DFT results

1. tetragonal YC2 [I4/mmm], +0.75% shear strain between [001] and [100]: LDA density of states within about 0.2 eV of the Fermi level 0.245 states/eV per atom, mean Fermi velocity 9.769 10⁵ m/s, energy relative to the unstrained cell -0.004 meV/atom, shear stress -0.002 GPa
2. carborundum (SiC) [P3m1], at 5 GPa: GFN1-xTB (tight binding) calculated smallest direct gap 2.935 eV [measured: SiC (3C, F-43m) at ambient pressure: smallest direct gap = 6.0 eV (298 K)]
3. ZrRuCoSi₂ [I4̄m2]: SevenNet-0 (machine-learned potential) shear modulus (Hill average) 49.23 GPa, Young's modulus (Hill average) 135.3 GPa, elastic constant C11 221.6 GPa, elastic constant C12 137.4 GPa, elastic constant C13 156.9 GPa, elastic constant C33 290.9 GPa
4. cubic sodium monosulfide, +1% biaxial strain in the (001) plane: PBEsol longitudinal speed of sound in a polycrystal 5.283 km/s, transverse speed of sound in a polycrystal 3.110 km/s, elastic Debye temperature 359.9 K
5. Li₂AgSn [F4̄3m]: LDA density of states within about 0.2 eV of the Fermi level 0.251 states/eV per atom, mean Fermi velocity 10.46 10⁵ m/s
6. Pt2Si [I4/mmm], at 7.5 GPa: r2SCAN volume 15.0 Å³ per atom [measured: Pt2Si (I4/mmm) at ambient pressure: volume = 15.49 Å³/atom (diffraction)]
7. MgZn₂O₃ [P3m1], +0.5% uniaxial strain along [0001]: PBEsol shear modulus (Hill average) 41.19 GPa, Young's modulus (Hill average) 112.2 GPa, elastic constant C11 212.6 GPa, elastic constant C12 108.0 GPa, elastic constant C13 89.27 GPa
8. HfNbC2 [P4/mmm]: PBEsol bulk modulus 285 GPa
9. zinc-blende GaAs [F-43m]: PBEsol calculated smallest direct gap 0.414 eV [measured: band gap = 1.43 eV (bulk)]
10. ordered Ga₀.₅Al₀.₅P [R3m]: r2SCAN (remark: doubtful) mean electron effective mass 0.32 electron masses
11. YScGaN₃ [P3m1], on the lattice of YScInN3: PBEsol calculated band gap 0.88 eV
12. TiSi₃C₄ [P4̄m2], -1% biaxial strain in the (001) plane: GFN1-xTB (tight binding) volume 11.2 Å³ per atom
13. TiSi₂C₃ [I4̄m2]: PET-OMat-S (machine-learned potential) volume 11.4 Å³ per atom
14. AlCu [P4/nmm]: MACE-MPA-0 (machine-learned potential) volume 13.8 Å³ per atom [measured: AlCu (C2/m): volume = 14.03 Å³/atom (diffraction)]
15. Zr2CN [P4/mmm]: r²SCAN+rVV10 (remark: doubtful: it includes the strain energy of another functional's geometry) energy of mixing from ZrC and ZrN in the Fm-3m structure -54.12 meV/atom
16. L12 PdCu₃, +0.8% biaxial strain in the (001) plane: optB86b-vdW (remark: doubtful) mean Fermi velocity 6.924 10⁵ m/s